Computed values

| compound | space group | system | functional | remark | result | measured |
|---|---|---|---|---|---|---|
| orthorhombic Sn2BaO3 | #74 | - | GGA-PBEsol | - | lowest Γ-point phonon frequency excluding acoustic modes (imaginary reported as negative) -30.82 1/cm | - |
| Pb3SnSTe3 | R3m | +1% uniaxial strain along [0001] | r²SCAN | - | cell volume per atom 32.3 Å³ per atom | - |
| monoclinic Au3Pt | #12 | - | r²SCAN | - | D(E) averaged from about 0.2 eV below to about 0.2 eV above E_F 0.362 states/eV per atom; avg. Fermi velocity v_F 8.339 10⁵ m/s | - |
| trigonal Sn2PbBa3O9 | #164 | - | SevenNet-0 (machine-learned potential) | without LO-TO splitting | highest phonon wavenumber at q = 0 (without LO–TO splitting) 670 1/cm | - |
| HfZrTiSe6 | P3m1 | - | rVV10 | - | elastic stiffness constant C33 44.54 GPa; elastic stiffness constant C44 12.03 GPa; Poisson's ratio (Voigt–Reuss–Hill average) 0.239 | - |
| rhombohedral Ti3S | #167 | - | mBEEF | - | D(E) averaged from about 0.2 eV below to about 0.2 eV above E_F 0.946 states/eV per atom | - |
| rhombohedral GaAl2Lu2N5 | #166 | [1-100] axis strained uniaxially by -1.2% | GGA-PBEsol | - | lowest Γ-point phonon frequency excluding acoustic modes (imaginary reported as negative) 58.42 1/cm; direction-averaged optical dielectric constant 8.027; long-wavelength refractive index n_∞ averaged over polarisation directions 2.833 | - |
| hexagonal ZnIr3 | #187 | - | HSE | - | cell volume per atom 13.9 Å³ per atom | - |
| rhombohedral CaLi4As2 | #166 | - | r2SCANh | - | calculated lowest direct band-gap energy E_dir 2.831 eV | - |
| SrAg5Ga | I-4m2 | - | SevenNet-l3i5 (machine-learned potential) | - | elastic stiffness constant C44 15.53 GPa; Poisson's ratio (Voigt–Reuss–Hill average) 0.406; polycrystalline longitudinal elastic wave velocity v_l 3.177 km/s; aggregate shear-wave velocity V_S 1.263 km/s; Debye characteristic temperature from elastic data 155.3 K | - |
| tetragonal InAlCu4Sc6 | #139 | - | HSE | - | bulk modulus 85 GPa | - |
| monoclinic ZnSrTeO5 | #15 | - | EV93 | - | direction-averaged optical dielectric constant 3.586; long-wavelength refractive index n_∞ averaged over polarisation directions 1.894 | - |
| trigonal Zn2NaRbSb2 | #164 | - | r²SCAN | - | cell volume per atom 29.5 Å³ per atom | - |
| Ag2ZnSiS4 | I-4 | - | TASK | - | calculated VBM–CBM gap 3.08 eV | Ag2ZnSiS4 (monoclinic, Pc): band gap 3.28 eV (direct) |
| orthorhombic potassium niobate | - | under biaxial strain of -1.2% in the (001) plane | MACE-MPA-0 (machine-learned potential) | - | elastic strain energy 3.390 meV atom⁻¹; average in-plane normal stress (+ tensile, − compressive) -3.330 GPa | - |
| zinc-blende gallium antimonide | #216 | +6.75% shear, axes [110] and [001] | r²SCAN | - | elastic strain energy 17.74 meV atom⁻¹; shear stress σ_s 2.903 GPa | - |
| NbIrCo | P63/mmc | +1.2% uniaxial strain along [11-20] | GGA-PBEsol | - | D(E) averaged from about 0.2 eV below to about 0.2 eV above E_F 0.777 states/eV per atom; elastic strain energy 2.121 meV atom⁻¹; uniaxial normal stress (compression negative) 4.222 GPa | - |
| rhombohedral magnesium germanium nitride | #160 | [0001] axis strained uniaxially by -0.5% | rev-vdW-DF2 | - | cell volume per atom 12.1 Å³ per atom | - |
| LuIn3GaN5 | R3m | - | SOGGA | doubtful: the gap is so narrow that the bands may be inverted | hole eff. mass (directional harmonic avg.) 0.472 mₑ | - |
| trigonal CdScRbF6 | #149 | - | DFT-LDA | - | m_e* 0.68 mₑ | - |
| hexagonal Ga2Mg3Ca3 | #189 | - | PET-OMAD-S (machine-learned potential) | - | cell volume per atom 26.1 Å³ per atom | - |
| cubic Al4PdRu3 | #229 | - | r²SCAN | - | cell volume per atom 13.4 Å³ per atom | - |
| tetragonal AuNbTiHf | #99 | - | PET-OMat-S (machine-learned potential) | - | ΔH_f -0.29 eV atom⁻¹ | - |
| trigonal Pt2LaSrP2 | #164 | - | GGA-PBEsol | - | lowest Γ-point phonon frequency excluding acoustic modes (imaginary reported as negative) 67.38 1/cm; phonon resistivity ρ_ph perpendicular to c at T = 300 K 14.09 micro-ohm cm; ρ_c (phonon-limited, 300 K) 524.1 micro-ohm cm; electron-phonon interaction constant lambda 0.273; electron mean free path at 300 K 13.90 nm | - |
| orthorhombic HfGeSi2O8 | #71 | - | r²SCAN | - | bulk modulus 270 GPa | - |
| tetragonal Ga2InZr | #119 | - | GGA-PBEsol | - | ρ(300 K) 11.8 micro-ohm cm | - |
| rhombohedral Pd3Fe | #166 | - | optPBE-vdW | - | D(E) averaged from about 0.4 eV below to about 0.4 eV above E_F 1.102 states/eV per atom; DOS spin polarization near E_F -54.71 %; highest spin magnetic moment among all atomic sites 3.240 μ_B | Pd3Fe (Cu3Au type, Pm-3m): ordered moment 2.73 μB (for Fe, 300 K, neutron diffraction and magnetization) |
| trigonal BiSrCsBr6 | #149 | under biaxial strain of +1.6% in the (11-20) plane | HSE | - | calculated VBM–CBM gap 4.50 eV | - |
| orthorhombic barium zincate | #63 | - | HSE | - | cell volume per atom 15.6 Å³ per atom | BaZnO2 (P3121): volume 17.00 Å³/atom (diffraction) |
| hexagonal AlAuZr4N2 | #187 | - | DFT-LDA | - | D(E) averaged from about 0.2 eV below to about 0.2 eV above E_F 0.521 states/eV per atom | - |
| RbHS | R3m | at 3 GPa | GGA-PBEsol | - | cell volume per atom 21.4 Å³ per atom | - |
| cubic SnCoMnTi | #216 | - | PET-OMat-S (machine-learned potential) | - | Voigt–Reuss–Hill shear modulus 97.56 GPa; VRH Young's modulus 243.4 GPa; elastic stiffness constant C11 284.4 GPa; elastic stiffness constant C12 98.82 GPa; elastic stiffness constant C44 100.9 GPa; Poisson's ratio (Voigt–Reuss–Hill average) 0.247 | - |